DFT results

[optB86b-vdW] SnGeSSe (R3m), neutral V_Ge, 28 atoms per supercell, pure elements as reference (remark: doubtful: it includes the strain energy of another functional's geometry): defect formation enthalpy ΔHf = 0.94 eV
[GGA-PBE] TiS(10-10) (P63/mmc), 8.3 Å thick layer: N(E) within ~0.2 eV of EF = 1.099 states/eV per atom
[DFT-LDA] CdPbTe2 (R3m): computed minimum direct band gap = 0.686 eV
[rev-vdW-DF2] ScGe2SbTe5 (P3m1), neutral V_Ge (site 2 of 2), 36 atoms per supercell, pure elements as reference (remark: doubtful): defect formation enthalpy ΔHf = 0.57 eV
[PBE0] SbSBr (Pnma): computed electronic band gap = 3.00 eV [lab value: optical gap = 2.22 eV (optical absorption)]
[vdW-DF-cx] ordered InSe0.5S0.5 (Cm), 2D sheet, 1L: EA = 4.31 eV
[GGA-PBE] MoWNbSi6 (Fmm2), neutral O_i, 27 atoms per supercell, pure elements as reference: defect formation enthalpy ΔHf = 1.17 eV
[GGA-PBEsol] CoNiB (Ima2), (010) surface, 7.4 Å film: surface formation energy = 3.26 J/m²
[rev-vdW-DF2] 3R-MoTe2 (R3m), 2D sheet, layer count 2: computed minimum direct band gap = 1.058 eV [lab value: bulk MoTe2 (P63/mmc): smallest direct gap = 1.06 eV (spectroscopic ellipsometry)]
[GGA-PBE] AlIr (P3m1), ε_biaxial = -3%, strain plane (0001): unit-cell edge length a = 2.777 Å, unit cell dimension c = 16.81 Å
[GGA-PBE] Y3Ag3Pb2Si (P-62m): ΔHf = -0.45 eV/atom
[GGA-PBEsol] TiHfN (Pmn21), neutral Ti_Hf, supercell size: 24 atoms: N(E) within ~0.4 eV of EF = 0.511 states/eV per atom
[GGA-PBEsol] NiTiSi2(100) (Pmn21), 7.6 Å thick layer: WF = 4.35 eV
[DFT-LDA] SnSSe (P63mc), 2D sheet, layer count 4: computed electronic band gap = 0.47 eV [lab value: SnSSe (alloy, P-3m1): band gap = 1.59 eV (nanostructure, diffuse reflectance)]
[GGA-PBE] Si4C3Ge (Pm), B_Si (next to 4 C), 1-in-16 replacement (remark: doubtful: it includes the strain energy of another functional's geometry): substitution energy = 1.11 eV
[WC] TaP(11-20) (P-6m2), 6.6 Å thick layer: WF = 4.31 eV
[HSE03] InN, (110)-cut slab, ca. 8 Å thick (remark: doubtful: this k-mesh is coarse for a metal): WF = 4.68 eV
[GGA-PBEsol] MgO, (001)-cut slab, ca. 10 Å thick: EA = 1.59 eV
[HSE06@PBE] SiO2, (100) film, about 8 Å thick: EA = 3.52 eV
[GGA-PBE] Pd2CaGe2 (I4/mmm): unit-cell edge length a = 4.351 Å, unit cell dimension c = 10.19 Å [lab value: a = 4.322, c = 9.967 Å (ThCr2Si2-type tetragonal, 300 K, powder XRD)]
[r²SCAN] cubic double perovskite OsNaBa2O6 (remark: doubtful): N(E) within ~0.4 eV of EF = 0.335 states/eV per atom, DOS spin polarization near EF = 81.88 %
[PBE+D3(BJ)] GaInSeTe (R3m), N_Se, ε_biaxial = +1%, strain plane (0001) in the ordered-cell basis, doping level 1/7: substitution energy = 2.48 eV
[rev-vdW-DF2] orthorhombic GeSe, 2D sheet, layer count 4: EA = 3.89 eV [lab value: GeSe (Pnma): electron affinity = 4.27 eV (ionisation energy less the band gap)]
[HSE06@PBE] Sn2S3Se (Cm): computed electronic band gap = 1.79 eV